Simulation summary

With PBEsol, we obtain for a (10-11)-oriented surface of GeSb2Te4 (space group R-3m, #166) (7.3-Å-thick slab) a workfunction of 4.6 eV.
With PBE, we obtain for a (11-20)-oriented surface of Al4P3As (space group R3m, #160) (9.8-Å-thick slab) an electron affinity χ of 4.6 eV.
With r2SCAN, we obtain for Zr6C5N (space group P-31m, #162) a density of states within about 0.4 eV of the Fermi energy of 0.244 states/eV per atom.
With PW91, we obtain for the Al(Ge) defect in a sheet of GeSe (Al doping level: 12.5%) (remark: doubtful) a M_tot per cell of 0.040 Bohr magnetons and a largest single-site spin moment (m_max) of 0.015 Bohr magnetons.
Calculations on Zr2GeSi3N8 (space group R-3m, #166) with PBEsol (remark: doubtful) yield a direction-averaged hole mass mh (harmonic mean) of 1.220 mₑ.
With PBEsol, we obtain for VPt3 (space group Pm-3m) a density of states within about 0.2 eV of the Fermi energy of 1.129 states/eV per atom, a spin polarisation in the vicinity of the Fermi level of 75.10 % and a largest single-site spin moment (m_max) of 1.425 Bohr magnetons. Experimentally, VPt3 (phase not stated) has an ordered moment of 1 μB (for V, 1.7 K, atomically ordered).
With PBE, we obtain for AlSb (space group F-43m) a mean atomic volume of 30 Å³/atom. In experiments on it, the volume is 28.86 Å³/atom (diffraction).
Calculations on the (10-10) surface of In3Al3SbP2As3 (space group P31m) (12.4 Å film) with r2SCAN yield a surface energy γ of 0.6 J/m².
With r2SCANh, we obtain for Al4SeS3 (space group P3m1, #156) a theoretical max. energy gap near EF of 2.101 eV and a theoretical HOMO-LUMO energy gap ΔEHL of 2.101 eV.
Calculations on Sn3In (space group Fm-3m, #225) with r2SCAN (remark: doubtful: the cell and its end members may not have kept one structure) yield a ΔH_mix from the Im-3m end members In and Sn of 12.43 meV/atom.
Calculations on La substituting for Ba in BaSrSi4 (space group P2/m) (1 in 4) with PBEsol yield a substitution energy E_sub of -0.6 eV.
Calculations on a (11-20)-oriented surface of CoW (space group P-6m2, #187) (4.0-Å-thick slab) with PBEsol yield a density of states within about 0.2 eV of the Fermi energy of 1.278 states/eV per atom, a spin polarisation in the vicinity of the Fermi level of -14.93 % and a largest single-site spin moment (m_max) of 1.174 Bohr magnetons.